DFT results

Pd2AgB in R3m | DFT-r2SCAN | average Bader volume of Pd: 15.8 Å3 | average Bader volume of Ag: 18.3 Å3 | average Bader volume of B: 6.4 Å3
Mg3MnSe4 in Pmn21 | r2SCAN+rVV10 | shortest Mn–Se distance: 2.54 Å | shortest Mg–Se distance: 2.56 Å
CaPtBr5 in #15 | r2SCAN+rVV10 | optical dielectric constant (real part, 633 nm): 4.2 | ε2 at 633 nm: 0.96
C26H34Br4Ru2 in P-1 | r2SCAN+rVV10 | energy above hull (E_hull): 81 meV atom⁻¹ | cohesive energy Ec: 4.65 eV atom⁻¹ | density: 2.19 g cm⁻³
CsHoS2 in #194 | r2SCAN+rVV10 | shortest Ho–S distance: 2.75 Å | shortest Cs–S distance: 3.44 Å
Rh2AuSn in #225 | DFT-r2SCAN (remark: metallic, and in good metals electrons carry most of the heat) | B/G: 3.76 | longitudinal sound velocity: 4.42 km/s | vt: 1.96 km/s | mean sound speed: 2.21 km/s | T_Debye: 261 K | minimum lattice thermal conductivity κ_min: 0.73 W m-1 K-1
Gd2NBr3 in #2 | r2SCAN+rVV10 | effective density of states at the valence band edge at 300 K: 2.3e+20 cm^-3 | ΔE to next VB (same spin): 0.17 eV | separation of the valence-band edges of the two spin channels: 0.07 eV
Pr2Te4O11 in C2/c | DFT-r2SCAN | volume per atom: 15.7 Å³/atom [experiment: volume 15.30 Å³/atom (diffraction)]
Ba2ThS6 in #137 | r2SCAN+rVV10 | ∂Eg/∂p: -33.7 meV/GPa | calculated band gap volume deformation potential: 1.74 eV | calculated logarithmic volume derivative of the minimum direct bandgap: 1.51 eV | bulk modulus −V(∂P/∂V): 51.6 GPa
MgZn3 in P63/mmc | DFT-r2SCAN | plasma frequency: 7.10 eV | RMS Fermi velocity: 11.4 ×10⁵ m/s | resistivity–mean free path product (ρλ): 11.6 ×10⁻¹⁶ Ω m² | lowest Drude plasma frequency: 7.01 eV | largest principal plasma frequency: 7.26 eV | resistivity–mean free path product along the best axis: 11.0 ×10⁻¹⁶ Ω m²
FeIn2SbO7 in Imma | r2SCAN+U shifted to the HSE06 gap | calculated absorption edge offset above Eg: 1.10 eV | direct absorption edge (α = 10 μm⁻¹): 3.66 eV | direct absorption coefficient at 589 nm: 0.00 per μm | limiting efficiency of a 0.5-micrometre-thick solar cell based on the direct absorption spectrum: 4.1 %
silicon(II) chloride in #62 | r2SCAN+rVV10 | energy above hull (E_hull): 75 meV atom⁻¹ | cohesive energy Ec: 3.66 eV atom⁻¹ | density: 2.02 g cm⁻³
MgAuZn2 in #119 | DFT-r2SCAN | N_5d(EF) of Au in states/(eV·Au atom): 0.047 | N_3d(EF) of Zn in states/(eV·Zn atom): 0.005
Zr3RhCu2 in Cmmm | DFT-r2SCAN | g(EF): 0.91 per eV per atom
Ti4AlCN2 in #194 | DFT-r2SCAN | volume-normalized absorption cross section of a small nanosphere in water (400–700 nm): 16 μm²/μm³ | volume-normalized absorption cross section of a small nanosphere in water (700–1350 nm): 3.6 μm²/μm³
LaAu2InAl in P4/nmm | DFT-r2SCAN | g(EF): 0.58 per eV per atom